At the LDA level, orthorhombic ZrSe2 (Pca2_1, No. 29) shows a volume per atom of 22.0 Å3/atom.
At the SCAN level, hexagonal TiReTe4 (P-6m2, No. 187) shows a density of states within about 0.2 eV of the Fermi energy of 0.549 states/eV per atom.
According to r²SCAN, cubic perovskite KSnI3 (Pm-3m, No. 221) (under 2 GPa) has a volume per atom of 43.5 Å3/atom.
At the PBEsol level, K3CuCr2O8 (P-3m1) shows a calculated minimum direct band gap of 1.154 eV.
At the AM05 level, hcp Co (+1.6% equibiaxial strain in (0001)) shows a minimum optical phonon frequency ω_min at the Γ point (imaginary modes negative) of 162.6 cm⁻¹.
At the LDA level, FeSi-type CoGe (under 4 GPa) (remark: without LO-TO splitting) shows a highest phonon wavenumber at q = 0 (without LO–TO splitting) of 313 cm⁻¹.
According to PET-OMAD-S (machine-learned potential), GaZrTaO6 (P42nm) (at 7.5 GPa) has a volume per atom of 11.1 Å3/atom.
In experiments on unstrained GaAs (F-43m), the volume is 22.59 Å³/atom (diffraction). At the r²SCAN level, cubic GaAs (-3% equibiaxial strain in (001)) shows a volume per atom of 22.0 Å3/atom.
At the HSE06@PBE level, tetragonal Cd2STe (P-4m2, No. 115) (+0.5% equibiaxial strain in (110)) shows a calculated minimum direct band gap of 1.106 eV.
According to PET-MAD-S 1.6 (machine-learned potential), HfZrVN3 (P3m1) has a volume per atom of 10.8 Å3/atom.
At the PBEsol level, BiSbO4 (P21/c) (-4.5% biaxial strain in the (001) plane, other dimensions held) shows a mean NN distance of 1.989 Å, a shortest O–X distance (X in the first shell) of 1.886 Å and a longest O–neighbour distance in the first coordination sphere of 1.996 Å.
According to PBE, orthorhombic Ta2VCrNi2 (Amm2, No. 38) has an enthalpy of formation of -0.21 eV/atom.
At the r²SCAN level, gaspéite (NiCO3) (remark: doubtful) shows a reciprocal of the direction-averaged inverse hole effective mass of 3.405 m₀.
According to PBE, orthorhombic Sc3InN4 (Pmmm, No. 47) (under +3% shear between [100] and [010]) (remark: doubtful) has an εs of 58.7.
At the HSE06 level, TiSi5C6 (P3m1) shows a calculated band gap of 1.61 eV.
According to PBEsol, orthorhombic Ti2ZrNbGe2Si6 (C222, No. 21) (-0.8% equibiaxial strain in (010)) has a density of states within about 0.4 eV of the Fermi energy of 0.295 states/eV per atom, an elastic strain energy of 1.867 meV/atom and a half-trace of the in-plane stress tensor (compression negative) of -2.545 GPa.
According to GLLB-SC, tetragonal PbSnO2 (P4mm, No. 99) (-1% [001] uniaxial strain) has a calculated minimum direct band gap of 2.433 eV.
At the PBE level, monoclinic Hf2Ta5N7 (C2/m, No. 12) (using the Hf2Ru5N7 cell parameters) shows a density of states within about 0.4 eV of the Fermi energy of 0.352 states/eV per atom.
At the LDA level, MnCoPdNi (Pmmm) (+1% biaxial strain in the (001) plane) shows a density of states within about 0.2 eV of the Fermi energy of 1.399 states/eV per atom, a spin polarization near EF of -6.11 % and a highest spin moment of any atom of 2.958 μ_B.
According to PBEsol, orthorhombic CaMgS2 (Imma, No. 74) has a density of 2.678 g/cm³, a mean NN distance of 2.673 Å, a lattice parameter along the a axis of 7.672 Å, a b lattice parameter of 10.84 Å and a cell length c of 7.665 Å.
At the PBE+D3 level, trigonal AlCu2InO4 (P-3m1, No. 164) (ε_biax = -2.4% in the (0001) plane, all other strains zero) shows a calculated minimum direct band gap of 1.486 eV.
At the SCAN level, orthorhombic W3N8 (Cmmm, No. 65) (+0.5% equibiaxial strain in (100)) shows a density of states within about 0.4 eV of the Fermi energy of 0.758 states/eV per atom.
At the PBE0@PBE level, a sheet of PbSeO3 (+0.75% biaxial strain in its plane) shows an ionization potential of 7.20 eV.
At the LDA level, trigonal CdMgSSe (P3m1, No. 156) (+1.5% equibiaxial strain in (11-20)) shows a volume per atom of 25.5 Å3/atom.
Experiment gives unstrained BeO (wurtzite, P63mc) a band gap of 10.6 eV. According to GW (G0W0 from PBE), wurtzite BeO (P6_3mc, No. 186) (+3% [11-20] uniaxial strain) has a calculated band gap of 10.11 eV.
According to HSE06@PBE, Pb8S2Se3Te3 (Pmm2) (+1% uniaxial strain along [001]) has a calculated band gap of 0.81 eV.
According to PBEsol, tetragonal SnAs2Se4 (I-4m2, No. 119) has a volume per atom of 23.9 Å3/atom.
Measurements on unstrained Fe0.25Co0.25Ni0.25Pd0.25 (alloy, Fm-3m) find a saturation moment per atom of 1.458 μB (50 K, isothermal magnetization curve). According to r²SCAN, FeCoPdNi (Pmmm) (+3% biaxial strain in the (100) plane, other dimensions held) has a net magnetic moment μ of 1.49 μ_B/atom.
At the rev-vdW-DF2 level, monoclinic FeNbTe4 (Pm, No. 6) (-1.5% equibiaxial strain in (001)) shows a density of states within about 0.4 eV of the Fermi energy of 0.668 states/eV per atom and a half-trace of the in-plane stress tensor (compression negative) of -1.766 GPa.
At the rigid-ion Morse (force field) level, cubic SrMgTi2O6 (Fm-3m, No. 225) shows a VRH shear modulus G of 99.83 GPa, a Hill-averaged Young's modulus of 250.6 GPa, a C11 of 271.8 GPa, a C12 of 119.9 GPa, a C44 of 119.9 GPa and a VRH Poisson's ratio of 0.255.
At the PBEsol level, tetragonal Ba2TiRuO6 (P4/mmm, No. 123) shows a density of states within about 0.2 eV of the Fermi energy of 0.369 states/eV per atom, a spin polarization near EF of 17.75 % and a highest spin moment of any atom of 0.378 μ_B.
According to PBE, orthorhombic NaRb3H4 (Pmmm, No. 47) (under uniaxial strain of +1% in the [010] direction, other dimensions fixed) has an elastic strain energy of -0.091 meV/atom and an applied uniaxial stress (σ > 0 for tension) of 0.260 GPa.